formula	symmetry	system	functional	remark	theoretical bandgap energy [eV]	experiment
ScGa2AlO6	Cm	-	PBE	-	3.08	-
tetragonal barium titanate	-	+1% biaxial strain in the (001) plane	GW (G0W0 from PBE)	-	3.24	unstrained BaTiO3 (tetragonal, P4mm): band gap = 3.2 eV (approximate)
Ga2S3	Cc	on the lattice of Ga2Se3	LDA	doubtful	1.19	unstrained Ga2S3 (α): band gap = 3.42 eV (77 K, transmission and reflectivity)
SnSb2S2Te2	-	nanosheet, +1% biaxial strain in its plane	HSE06@PBE	doubtful: the k-points may have missed a band edge, or a crossing of bands	0.54	-
tetragonal ordered InP0.5As0.5	#115	at 0.5 GPa	HSE06	-	1.01	-
trigonal ordered W0.5Mo0.5SSe	#156	-	LDA (VWN)	-	0.55	W0.5Mo0.5SSe (alloy, P63/mmc): optical gap = 1.74 eV (nanostructure, UV-Vis absorbance)
orthorhombic SrZnO2 (strontium zinc oxide)	#62	-	HSE06	-	3.85	SrZnO2 (Pnma): band gap = 3.95 eV (nanostructure, optical absorption edge)
B4 magnesium oxide	-	-	GW (G0W0 from LDA)	-	6.00	MgO (phase not stated): band gap = 7.8 eV (bulk value, approximate)